Calculated properties

compound & space group & theory & result & experiment \\
\hline
delafossite copper(I) gallium oxide & - & r²SCAN & lowest Grüneisen coefficient of Brillouin-zone-centre vibrations with frequencies exceeding 50 cm⁻¹ -0.10; mode Grüneisen parameter γ$_{i}$ for the highest zone-centre optical mode 1.18; frequency shift per unit pressure of the highest Gamma-point phonon 5.15 cm⁻¹ per GPa; ω$_{max}$(Γ) without LO-TO splitting 722 cm⁻¹; ∂ω/∂P (highest-energy Raman-active phonon) 5.15 cm⁻¹ per GPa; bulk modulus under hydrostatic pressure 165 GPa & highest zone-centre phonon = 729 cm⁻¹ (rhombohedral delafossite, Raman spectroscopy) \\
CuIn3Sb2Te2 & P-4m2 & r²SCAN+rVV10 & lowest Grüneisen coefficient of Brillouin-zone-centre vibrations with frequencies exceeding 50 cm⁻¹ 1.18; mode Grüneisen parameter γ$_{i}$ for the highest zone-centre optical mode 1.18; pressure coefficient of the highest-frequency Raman mode 4.55 cm⁻¹ per GPa; frequency shift per unit pressure of the highest Gamma-point phonon 4.55 cm⁻¹ per GPa; ω$_{max}$(Γ) without LO-TO splitting 187 cm⁻¹; bulk modulus under hydrostatic pressure 48 GPa & - \\
SmPtGe & Pnma, orthorhombic & r²SCAN & lowest Grüneisen coefficient of Brillouin-zone-centre vibrations with frequencies exceeding 50 cm⁻¹ 0.77; mode Grüneisen parameter γ$_{i}$ for the highest zone-centre optical mode 1.55; frequency shift per unit pressure of the highest Gamma-point phonon 2.81 cm⁻¹ per GPa; ω$_{max}$(Γ) without LO-TO splitting 220 cm⁻¹; pressure coefficient of the highest-frequency Raman mode 2.81 cm⁻¹ per GPa; bulk modulus under hydrostatic pressure 121 GPa & - \\
Ag$_{2}$BeSiTe$_{4}$ & I$\bar{4}$, tetragonal & r²SCAN+rVV10 & lowest Grüneisen coefficient of Brillouin-zone-centre vibrations with frequencies exceeding 50 cm⁻¹ 0.49; mode Grüneisen parameter γ$_{i}$ for the highest zone-centre optical mode 1.76; pressure coefficient of the highest-frequency Raman mode 14.66 cm⁻¹ per GPa; frequency shift per unit pressure of the highest Gamma-point phonon 14.66 cm⁻¹ per GPa; ω$_{max}$(Γ) without LO-TO splitting 438 cm⁻¹; bulk modulus under hydrostatic pressure 53 GPa & - \\